First-principles data

YLuScAlO6 in R3, No. 146 by r2SCAN0 -> theoretical lowest direct band-gap energy E_dir 7.476 eV
ordered Cd0.25Zn0.75Se in Cm, No. 8, pressure: 12 GPa by HSE06@PBE -> theoretical lowest direct band-gap energy E_dir 2.381 eV; vs expt.: Cd0.25Zn0.75Se (alloy, F-43m): band gap = 2.46 eV (film, 15 K, photoluminescence)
CsI in P63/mmc, No. 194, pressure: 1 GPa by GW (G₀W₀@PBE) -> theoretical lowest direct band-gap energy E_dir 6.110 eV; vs expt.: CsI (CsCl type, Pm-3m) at ambient pressure: band gap = 6.1 eV
ordered Al0.75In0.25N in Pm-3m, No. 221 by WC -> theoretical lowest direct band-gap energy E_dir 3.332 eV
Ca3NP in Pm-3m by GW (G₀W₀@PBE) -> theoretical lowest direct band-gap energy E_dir 1.813 eV
HfGe3O8 in Cmmm, -3.6% biaxial strain in the (001) plane by HSE06@PBE -> theoretical lowest direct band-gap energy E_dir 4.166 eV
ordered BaZr0.5Ti0.5O3 in Fm-3m, No. 225 by revPBE -> theoretical lowest direct band-gap energy E_dir 2.346 eV
ordered Sc0.5Al0.5N in Pna21, No. 33, (100) biaxial strain, ε = -1.5% by HSE -> theoretical lowest direct band-gap energy E_dir 3.604 eV
ZrTiO4 in Pmmn by GGA-PBE -> theoretical lowest direct band-gap energy E_dir 2.257 eV; vs expt.: ZrTiO4 (alloy, Pbcn): band gap = 3.65 eV (diffuse reflectance at room temperature)
β-GaSe by PBE+D3(BJ) -> theoretical lowest direct band-gap energy E_dir 0.870 eV; vs expt.: smallest direct gap = 1.97 eV (powder, diffuse reflectance)
3R-WS2 in R3m, -4.5% biaxial strain in the (0001) plane, other dimensions held by GW (G₀W₀@PBEsol) -> theoretical lowest direct band-gap energy E_dir 2.484 eV; vs expt.: unstrained WS2 (3R, R3m): smallest direct gap = 2.06 eV (77 K, A exciton transition energy, exciton binding not added)
MgSnN2 in P3m1, No. 156 by HSE -> theoretical lowest direct band-gap energy E_dir 0.735 eV; vs expt.: MgSnN2 (alloy, Fm-3m): band gap = 2.3 eV